Simulation summary

hybrid DFT (HSE06) gives BeHgS2 (Cm, No. 8) a density ρ of 5.909 g/cm³, a mean NN distance of 2.215 angstrom, a lattice constant a of 12.43 angstrom, a lattice parameter b of 3.710 angstrom, a c-axis lattice parameter of 6.744 angstrom and a β (conventional cell) of 98.22 deg.

HLE17 predicts that Ba4O3F2 (C2/m, No. 12) has an electron effective mass of 0.83 m_e.

hybrid DFT (HSE06) predicts that ScCo3C (Pm-3m, No. 221) has a density of states within about 0.2 eV of the Fermi energy of 0.043 states/eV per atom.

DFT (PBEsol) gives Sn4Ge7Si (P3m1, No. 156) a minimum optical phonon frequency ω_min at the Γ point (imaginary modes negative) of 26.46 1/cm.

DFT (r2SCAN) gives Cu2CdHfSe2Te2 (Fmm2) (+1% biaxial strain in the (001) plane, other dimensions held) a mean NN distance of 2.546 angstrom, a shortest bond length from Hf to its first coordination sphere of 2.544 angstrom and a longest Hf bond length in the first coordination shell of 2.749 angstrom.

hybrid DFT (HSE06) predicts that Cd2Be3S3Se2 (R3m) has a calculated smallest valence-to-conduction band gap at the same k-point of 2.038 eV.

PBEsol+DMFT gives NiAsSe (Pmn21) a maximum dynamically screened moment of a d shell in the paramagnetic state of 0.114 μ_B, a maximum equal-time d-shell moment of 1.047 μ_B and a quasiparticle mass renormalization of 1.231.

hybrid DFT (HSE06) predicts that TaNi2Ag (P4/mmm, No. 123) has a calculated bandgap of 0.00 eV.

DFT (PBEsol) gives Ge5Si3 (Cm, No. 8) (+1% equibiaxial strain in (010)) a minimum optical phonon frequency ω_min at the Γ point (imaginary modes negative) of 68.00 1/cm.

Measurements on Zn2GeO4 (hexagonal, R-3) find a refractive index of 1.802 (at 589 nm, along c). PBEsol+U predicts that cubic spinel zinc germanate has a mean electronic dielectric constant ε_∞ of 4.267, a long-wavelength index of refraction (isotropic average) of 2.066 and a n_e − n_o of 0.000.

Experimentally, unstrained Na2ZrO3 (C2/c) has a refractive index of 1.72 (at 589 nm, least principal value). r2SCAN+D3(BJ) predicts that Na2ZrO3 (sodium zirconate) (C2/c, No. 15) (at the lattice parameters of Na2TiO3) has a minimum optical phonon frequency ω_min at the Γ point (imaginary modes negative) of 134.8 1/cm, a mean electronic dielectric constant ε_∞ of 2.991 and a long-wavelength index of refraction (isotropic average) of 1.729.

In experiments on MgO (Fm-3m), the volume is 9.34 Å³/atom (diffraction). DFT (PBEsol) gives MgO (I4/m) a cell volume per atom of 14.2 Å^3/atom.

DFT (r2SCAN) gives L12 Pt3Ni (Pm-3m, No. 221) ([110]–[001] shear strain: +2.25%) a minimum optical phonon frequency ω_min at the Γ point (imaginary modes negative) of 111.6 1/cm.

MS-B86bl gives TiTa2Al4 (I4/mmm, No. 139) (remark: doubtful: the average over energy may be far from the value at the Fermi level itself, and can even change the other way) a density of states within about 0.2 eV of the Fermi energy of 0.396 states/eV per atom.

optB86b-vdW gives CaY2Ag2Au (I4mm, No. 107) (remark: doubtful: it includes the strain energy of another functional's geometry) a formation energy per atom of -0.53 eV atom⁻¹.

DFT (PBEsol) predicts that MgZr3 (Pm-3m, No. 221) (remark: doubtful) has an average electron speed at the Fermi level of 2.278 10⁵ m/s.

DFT (r2SCAN) predicts that AgCuFe2O4 (P-6m2, No. 187) (remark: doubtful: it relaxed to a cell whose proportions differ from the given one's by over 8%) has a magnetic moment of 1.25 μB/atom.

PET-MAD-S 1.6 (machine-learned potential) gives TlCdRhBr6 (P312, No. 149) a formation energy per atom of -0.93 eV atom⁻¹.

MACE-MPA-0 (machine-learned potential) gives Sc8Zr2LiZn (I4/mmm, No. 139) (remark: without LO-TO splitting) a highest Γ-point phonon frequency of 344 1/cm.

DFT (r2SCAN) gives Cu2HgSiSe2S2 (Fmm2, No. 42) an average distance between Se and its 4 nearest neighbours of 2.447 angstrom.

LAK gives Ti6AgAu (Pm-3, No. 200) a cell volume per atom of 17.3 Å^3/atom.

SevenNet-0 (machine-learned potential) predicts that Ge3Si3C2 (Pmm2, No. 25) (under an applied pressure of 1.5 GPa) (remark: doubtful: it relaxed to a cell whose proportions differ from the given one's by over 8%) has a cell volume per atom of 15.6 Å^3/atom.

rVV10 gives WNbS3Te (P3m1) a density of states within about 0.2 eV of the Fermi energy of 0.546 states/eV per atom, a polycrystalline shear modulus in the Voigt-Reuss-Hill approximation of 27.98 GPa, an E_VRH of 71.66 GPa, a c11 of 170.3 GPa, a c12 of 46.05 GPa and a c13 of 13.58 GPa.

PET-OMat-S (machine-learned potential) gives SrCa3Rh6Zn2 (R3m, No. 160) a transverse elastic wave velocity in the polycrystal of 2.309 km s⁻¹ and a Debye characteristic temperature from elastic data of 291.0 K.

HISS predicts that Li2Si (R-3m, No. 166) has a density of states within about 0.2 eV of the Fermi energy of 0.147 states/eV per atom.

DFT (r2SCAN) predicts that Pb3Sn3SeS5 (Cm, No. 8) has a cell volume per atom of 27.5 Å^3/atom.

PET-OMAD-S (machine-learned potential) predicts that ScAg2Ga (P4/mmm, No. 123) has a cell volume per atom of 18.0 Å^3/atom.

PET-MAD-S 1.6+D3(BJ) (machine-learned potential) predicts that AgGa3As2Se2 (P-4m2) has a polycrystalline shear modulus in the Voigt-Reuss-Hill approximation of 27.00 GPa, an E_VRH of 70.49 GPa, a c11 of 106.2 GPa, a c12 of 24.59 GPa, a c13 of 47.27 GPa and a c33 of 93.62 GPa.

MACE-MPA-0 (machine-learned potential) gives HgZn4SSe4 (R3m) (remark: without LO-TO splitting) a highest Γ-point phonon frequency of 295 1/cm.

DFT (PBEsol) gives KB3S5 (P1) a bulk elastic modulus of 23 GPa.

TASK predicts that LiHfPtTl (F-43m) has an electron effective mass of 1.13 m_e.

DFT (r2SCAN) gives Ba2ScO3F (P4/nmm) (on the lattice of Ba2YO3F) a mean NN distance of 2.323 angstrom and an average Sc-site bond length (5 nearest neighbors) of 2.154 angstrom.